Computed values

Within PBE+rVV10L, rock-salt InN in Fm-3m is found to have a density of states within about 0.4 eV of the Fermi energy of 0.035 states/eV per atom.
Within DFT (PBEsol), Zr6Co7Al16 in Fm-3m (+1% uniaxial strain along [001]) is found to have a density of states within about 0.4 eV of the Fermi energy of 0.691 states/eV per atom, an elastic strain energy of -1.074 meV atom⁻¹ and a longitudinal stress in uniaxial tension (+) or compression (−) of 0.252 GPa.
Within DFT-LDA, HfMn2 in P63/mmc (-2% biaxial strain in the (11-20) plane) is found to have a density of states within about 0.4 eV of the Fermi energy of 1.277 states/eV per atom, an elastic strain energy of 8.331 meV atom⁻¹ and an average in-plane normal stress (+ tensile, − compressive) of -5.096 GPa.
Within WC, NbTaC in Cm is found to have a density of states within about 0.4 eV of the Fermi energy of 0.385 states/eV per atom.
AlCuSiSe₄ in Ama2 was studied in DFT (PBE) (remark: doubtful), where its density of states within about 0.4 eV of the Fermi energy equals 0.285 states/eV per atom.
filled skutterudite Ru₄LaP₁₂ ((001) in-plane biaxial strain of -1.5%, no out-of-plane cell relaxation) was studied in optB88-vdW, where its density of states within about 0.4 eV of the Fermi energy equals 0.175 states/eV per atom, its elastic strain energy equals 8.704 meV atom⁻¹ and its average in-plane normal stress (+ tensile, − compressive) equals -6.066 GPa.
Mo₃Si₅C₈ in P3m1 ((10-10) in-plane biaxial strain of +2%, no out-of-plane cell relaxation) was studied in optB86b-vdW, where its density of states within about 0.4 eV of the Fermi energy equals 0.416 states/eV per atom.
Within DFT (PBEsol), Mn3Co6Ga2Si in I4/mmm (+1% biaxial strain in the (001) plane, other dimensions held) is found to have a density of states within about 0.4 eV of the Fermi energy of 0.510 states/eV per atom, a spin polarization near the Fermi level of 65.27 %, a max. atomic spin moment ms of 2.832 μ_B and an average in-plane normal stress (+ tensile, − compressive) of 4.681 GPa.
Within WC, W₃NbSe₆Te₂ in Pm (remark: doubtful) is found to have a density of states within about 0.4 eV of the Fermi energy of 0.280 states/eV per atom.
Within r2SCAN meta-GGA, Co₈MoNb₃ in P-4m2 (external pressure of 6 GPa) (remark: doubtful: a missing or small moment may come from starting with too little spin, or none) is found to have a density of states within about 0.4 eV of the Fermi energy of 1.459 states/eV per atom.
GeGa₂Sb₂Te₇ in P3m1 was studied in DFT (PBE), where its density of states within about 0.4 eV of the Fermi energy equals 0.350 states/eV per atom.
Nb₂Ta₂Ti₃N₇ in R3m was studied in rSCAN, where its density of states within about 0.4 eV of the Fermi energy equals 0.411 states/eV per atom.
Within PBE+SOC, WMo5C6 in Amm2 (-1.5% uniaxial strain along [001]) is found to have a density of states within about 0.4 eV of the Fermi energy of 0.213 states/eV per atom.
Within DFT-LDA, ZrNbTi2O8 in C222 (remark: doubtful: the average over energy may be far from the value at the Fermi level itself, and can even change the other way) is found to have a density of states within about 0.4 eV of the Fermi energy of 0.366 states/eV per atom.
V₄TiSi₃ in I4/mcm was studied in rev-vdW-DF2, where its density of states within about 0.4 eV of the Fermi energy equals 0.836 states/eV per atom.
Within DFT (PBE), Sn₄Cu₃Au in P-6m2 (strained +1.8% in shear between [1-100] and [0001]) is found to have a density of states within about 0.4 eV of the Fermi energy of 0.337 states/eV per atom.
Within DFT (PBE), PtCoFe₂ in Amm2 is found to have a density of states within about 0.4 eV of the Fermi energy of 1.017 states/eV per atom, a spin polarization near the Fermi level of -51.19 % and a max. atomic spin moment ms of 2.831 μ_B.
W₄K₃O₁₂ in Im-3m (uniaxial [001] strain of +2%) was studied in DFT (PBEsol), where its density of states within about 0.4 eV of the Fermi energy equals 0.177 states/eV per atom, its elastic strain energy equals 7.163 meV atom⁻¹ and its longitudinal stress in uniaxial tension (+) or compression (−) equals 9.041 GPa.
Within DFT (PBE), Nb₄C₃Si MAX phase (ε = -3% along [0001], all other strain components zero) (remark: doubtful) is found to have a density of states within about 0.4 eV of the Fermi energy of 0.350 states/eV per atom.
Within PBE+D3(BJ), NbW₂VS₈ in Pmm2 (uniaxial [100] strain of -1%) is found to have a density of states within about 0.4 eV of the Fermi energy of 0.312 states/eV per atom, a spin polarization near the Fermi level of -12.82 %, an elastic strain energy of 1.217 meV atom⁻¹ and a longitudinal stress in uniaxial tension (+) or compression (−) of -2.068 GPa.
W2Sn2S7Se in Cm was studied in PBE+D3(BJ), where its density of states within about 0.4 eV of the Fermi energy equals 0.324 states/eV per atom.
Within DFT (PBEsol), TiHfN₂ in P4/mmm is found to have a density of states within about 0.4 eV of the Fermi energy of 0.371 states/eV per atom.
Cu3S2Se in P-6m2 (-3% biaxial strain in the (0001) plane) was studied in DFT (PBEsol), where its density of states within about 0.4 eV of the Fermi energy equals 0.272 states/eV per atom, its elastic strain energy equals 23.71 meV atom⁻¹ and its average in-plane normal stress (+ tensile, − compressive) equals -7.556 GPa.
Al₈Fe₄Th in I4/mmm (uniaxial [110] strain of -0.75%) was studied in DFT (PBEsol), where its density of states within about 0.4 eV of the Fermi energy equals 0.583 states/eV per atom, its spin polarization near the Fermi level equals -27.66 %, its max. atomic spin moment ms equals 1.375 μ_B, its elastic strain energy equals 0.561 meV atom⁻¹ and its longitudinal stress in uniaxial tension (+) or compression (−) equals -1.677 GPa. Experimentally, unstrained Al8Fe4Th (I4/mmm) has an ordered moment of 1 μB (powder, for Fe, 1.5 K, neutron diffraction).
Pb₃C₂Ge in P3m1 was studied in DFT (PBEsol), where its density of states within about 0.4 eV of the Fermi energy equals 0.245 states/eV per atom.
Within DFT (PBEsol), C14 Fe₂Hf in P6₃/mmc (fixed TiFe₂ cell) is found to have a density of states within about 0.4 eV of the Fermi energy of 1.169 states/eV per atom, a spin polarization near the Fermi level of -11.17 % and a max. atomic spin moment ms of 0.731 μ_B.
Within DFT-LDA, Mn₃VO₈ in R-3m (uniaxial [11-20] strain of +1.5%) is found to have a density of states within about 0.4 eV of the Fermi energy of 0.356 states/eV per atom and a max. atomic spin moment ms of 2.728 μ_B.
Within r2SCAN meta-GGA, Pd₄PtCo₄Fe₃ in Pmm2 is found to have a density of states within about 0.4 eV of the Fermi energy of 0.596 states/eV per atom, a spin polarization near the Fermi level of -54.54 % and a max. atomic spin moment ms of 3.269 μ_B.
Within PBE+D3(BJ), InTlMg₁₀ in C2 is found to have a density of states within about 0.4 eV of the Fermi energy of 0.353 states/eV per atom.
Within DFT-LDA, VTi₃O₈ in P-4m2 (remark: doubtful: the average over energy may be far from the value at the Fermi level itself, and can even change the other way) is found to have a density of states within about 0.4 eV of the Fermi energy of 0.247 states/eV per atom and a spin polarization near the Fermi level of 82.58 %.
TiCo₆SiGe₅ in P6mm (uniaxial [0001] strain of -0.75%) was studied in DFT-LDA, where its density of states within about 0.4 eV of the Fermi energy equals 0.771 states/eV per atom and its max. atomic spin moment ms equals 0.000 μ_B.
Within PBE+D3(BJ), Al₄Ga₄N₇As in Pm (ε = +1.6% along [100], all other strain components zero) is found to have a density of states within about 0.4 eV of the Fermi energy of 0.054 states/eV per atom.